formula & space group & method & result & measured \\
\hline
HgO & Pm-3n & DFT (PBEsol) & calculated band gap 0.00 eV & HgO (Pnma): band gap 1.9 eV (powder) \\
Li₂AlBSe₄ & I-4 & DFT (PBEsol) & hole mass (harmonic mean over directions) 0.438 m_e; shear modulus (Hill average) 20.75 GPa; Young's modulus (Hill average) 54.27 GPa; elastic constant C11 73.79 GPa; elastic constant C12 25.82 GPa & - \\